Y$_{2}$AsTe (R$\bar{3}$m, no. 166) by r²SCAN+rVV10 -> average volume per atom 26.7 Å3/atom
Mg$_{5}$Hg$_{3}$Sb (P6$_{3}$/mcm, no. 193) by PBEsol -> average volume per atom 21.7 Å3/atom
ScGa$_{3}$Al$_{2}$ (P$\bar{3}$m1, no. 164) by r²SCAN -> average volume per atom 16.8 Å3/atom
SrMgPd (P4/nmm) by PBEsol -> average volume per atom 24.8 Å3/atom
LaGeSi (P6$_{3}$/mmc, no. 194) by r²SCAN -> average volume per atom 23.1 Å3/atom
ZnBN (R$\bar{3}$m, no. 166) by r²SCAN+rVV10 -> average volume per atom 11.5 Å3/atom
Cu$_{2}$Bi$_{2}$Te (P$\bar{3}$m1, no. 164) by r²SCAN -> average volume per atom 27.7 Å3/atom
Ac$_{2}$MgO$_{4}$ (I4/mmm, no. 139) by r²SCAN -> average volume per atom 14.7 Å3/atom
KBa4Nb3S12 (P-1) by r²SCAN+rVV10 -> average volume per atom 28.6 Å3/atom
LaCr$_{2}$B$_{6}$ (Immm, no. 71) by r²SCAN -> average volume per atom 9.7 Å3/atom
BaYTe2 (R-3m) by r²SCAN+rVV10 -> average volume per atom 34.7 Å3/atom
Ca2YAgSe4 (Cmmm) by r²SCAN+rVV10 -> average volume per atom 24.9 Å3/atom
VMoO$_{5}$(OH) (P1, no. 1) by r²SCAN -> average volume per atom 12.0 Å3/atom
NaCaScF$_{6}$ (P3, no. 143) by r²SCAN -> average volume per atom 11.2 Å3/atom
NaGeAs (P63mc) by r²SCAN+rVV10 -> average volume per atom 23.1 Å3/atom
Sr$_{2}$NBr (R$\bar{3}$m, no. 166) by r²SCAN+rVV10 -> average volume per atom 24.1 Å3/atom [measured: volume = 24.37 Å³/atom (diffraction)]
Ca3Tl5 (Cmcm) by r²SCAN+rVV10 -> average volume per atom 27.9 Å3/atom
Cu$_{4}$GeS$_{4}$ (P2$_{1}$/c, no. 14) by r²SCAN+rVV10 -> average volume per atom 17.1 Å3/atom
BaSrAs$_{2}$ (P6$_{3}$/mmc, no. 194) by r²SCAN+rVV10 -> average volume per atom 33.4 Å3/atom
KCl4 (I41/amd) by r²SCAN+rVV10 -> average volume per atom 28.6 Å3/atom
HfZnAl$_{2}$ (P4/mmm, no. 123) by r²SCAN -> average volume per atom 16.3 Å3/atom
HfTaZn$_{4}$ (F$\bar{4}$3m, no. 216) by r²SCAN -> average volume per atom 15.3 Å3/atom
Mg$_{2}$Ag$_{2}$In (I4mm, no. 107), no spin by r²SCAN -> average volume per atom 19.4 Å3/atom
KSr$_{2}$Rh (P$\bar{3}$m1, no. 164) by r²SCAN -> average volume per atom 45.7 Å3/atom